First-principles data

[DFT-HSE06] tetragonal TaTi2O5N [I41md]: volume per atom = 11.9 Å³/atom
[r²SCAN+rVV10] rhombohedral Ag3LuSb2S6 [R-3]: volume per atom = 25.7 Å³/atom
[DFT-r2SCAN] Ti2Ta2Mo3Si2N10 [R3m]: volume per atom = 10.3 Å³/atom
[DFT-r2SCAN] rhombohedral SrO [R-3m]: volume per atom = 17.0 Å³/atom; vs lab value: SrO (Fm-3m): volume 17.01 Å³/atom (diffraction)
[r²SCANh] triclinic Ta12Lu4O35S [P1]: volume per atom = 12.3 Å³/atom
[r²SCAN+rVV10] orthorhombic VPbO3Cl [Pnma]: volume per atom = 15.6 Å³/atom
[r²SCAN+rVV10] rhombohedral PuB6O12 [R-3]: volume per atom = 12.8 Å³/atom
[r²SCAN+U] triclinic Mo2Cs3O8 [P1]: volume per atom = 22.2 Å³/atom
[r²SCAN+rVV10] cubic AlMg3K24I32 [Fm-3m]: volume per atom = 44.4 Å³/atom
[r²SCAN+rVV10] orthorhombic Zr7Te6 [Immm]: volume per atom = 23.9 Å³/atom
[DFT-r2SCAN] V14N15 [R-3m]: volume per atom = 8.5 Å³/atom
[DFT-r2SCAN] Na2NiGa6Al20O41 [C2/m]: volume per atom = 9.8 Å³/atom